Calculated properties

According to DFT-r2SCAN, IrCu2Al3 (P-3m1) has a formation energy from the elements of -0.54 eV/atom.
According to PET-OMat-S (machine-learned potential), Ga2In5As2Sb5 (R3m) has a formation energy from the elements of -0.14 eV/atom.
At the PET-MAD-S 1.6 (machine-learned potential) level, LuCuMgAs2 (P3m1) shows a bulk modulus of 66 GPa.
According to PET-MAD-S 1.6+D3(BJ) (machine-learned potential), Te2BiAsCl2 (Cm) has a volume of 30.3 Å^3/atom.
At the DFT-r2SCAN level, Ba2SbTaO6 (R-3) (6 GPa) (remark: without LO-TO splitting) shows a top zone-centre optical mode of 798 cm-1.
At the MS1 level, ReCo3 (P6_3/mmc) shows a net magnetic moment μ of 0.70 μ_B/atom.
At the DFT-HSE06 level, MgTiAu4 (Cmmm) shows a θ_D^el of 250.1 K.
At the PET-OMat-S+D3(BJ) (machine-learned potential) level, ZrSn2S6 (P-31m) (P-31m order with 33% unlike pairs) shows a bulk modulus of 41 GPa.
At the TPSS level, MnCoPtAl (F-43m) ((110) biaxial strain, ε = -1%) shows a density of states within about 0.2 eV of the Fermi energy of 0.204 states/eV per atom, an average Fermi velocity of 7.801 10⁵ m/s, a spin polarization around the Fermi energy of 95.33 % and a largest on-site spin moment of 3.434 Bohr magnetons.
According to DFT-r2SCAN, AgAl4 (R-3m) has an a of 2.864 angstrom, a c-axis length of 34.14 angstrom, a density of 4.432 g/cm3, a mean nearest-neighbour (NN) spacing of 2.809 angstrom, a distance from silver to the closest atom in its first coordination shell of 2.819 angstrom and a longest Ag–X distance (X = first-shell neighbor) of 2.864 angstrom.
At the TPSS level, Y2Ga2Sn2N (I4/mmm) shows a density of states within about 0.2 eV of the Fermi energy of 0.357 states/eV per atom.
At the DFT-PBEsol level, LaTa2Si2C (P4/mmm) shows a formation energy from the elements of -0.65 eV/atom.
According to rev-vdW-DF2, ScBi3Se4Te2 (Cm) has an average distance from the Bi site to its first coordination shell of 2.984 angstrom.
According to DFT-PBEsol, Ba2MnSe4 (Fmmm) (uniaxial [100] strain of -1%) (remark: not the ground state; doubtful: the average over energy may be far from the value at the Fermi level itself, and can even change the other way) has a density of states within about 0.4 eV of the Fermi energy of 0.594 states/eV per atom.
Experimentally, SnO2 (rutile, P42/mnm) has a highest zone-centre phonon of 779.2 cm⁻¹ (powder, Raman). According to DFT-PBEsol, SnO2 (P2_1/c) (remark: without LO-TO splitting) has a top zone-centre optical mode of 800 cm-1.
At the DFT-r2SCAN level, CaMn2NP (Cmcm) (remark: doubtful) shows a volume of 13.7 Å^3/atom.
At the DFT-r2SCAN level, La3Pd4Zn4 (Immm) shows a volume of 20.5 Å^3/atom.
According to DFT-PBEsol, CoNi2In3 (P-3m1) (remark: without LO-TO splitting) has a top zone-centre optical mode of 194 cm-1.
As measured, unstrained ZrS (P4/nmm) has a volume of 19.88 Å³/atom (diffraction). At the DFT-r2SCAN level, ZrS (P4/nmm) (uniaxial [100] strain of +2%) shows a volume of 18.1 Å^3/atom.
At the MEAM (force field) level, Mn3Co5 (Pmm2) ((001)-plane biaxial strain: +4.5%, cell clamped out of plane) shows an E(ε) − E(0) of 51.36 meV/atom and an average in-plane normal stress (+ tensile, − compressive) of 14.43 GPa.
According to OFR2, ScAuSn (P6_3/mmc) has a density of states within about 0.2 eV of the Fermi energy of 0.386 states/eV per atom and a structural energy difference relative to the P-62m form of 48.82 meV/atom.
According to DFT-r2SCAN, Y2HfO5 (Cmcm) has a computed energy gap of 4.74 eV.
At the DFT-PBEsol level, Cs4CrGeBr12 (R-3m) (uniaxial [0001] strain of -3%) shows a net magnetic moment μ of 0.12 μ_B/atom.
According to HSE06+D3, cytosine monohydrate (C4H7N3O2) has a computed smallest direct gap of 4.719 eV and a hole effective mass (harmonic mean over directions) of 4.543 mₑ.